C6H5ON2Cl (P21/c): theory against experiment

Volume
- calculated, HSE06+D3: 10.93 Å³/atom
- calculated, r²SCAN+rVV10: 10.49 Å³/atom
- lab: 11.26 Å³/atom (293 K, diffraction)